In the lab, unstrained MoP (P-6m2) shows a highest zone-centre phonon of 409 cm⁻¹ (single crystal, Raman at room temperature). WC-type MoP (biaxially strained by +1.2% in the (0001) plane) was studied in PBE (remark: without LO-TO splitting), where its highest phonon wavenumber at q = 0 (without LO–TO splitting) equals 393 cm⁻¹.
Within PBE, In3GaAs2Bi2 (P-4m2) (in the In3GaAs2Sb2 lattice) (remark: without LO-TO splitting) is found to have a highest phonon wavenumber at q = 0 (without LO–TO splitting) of 203 cm⁻¹.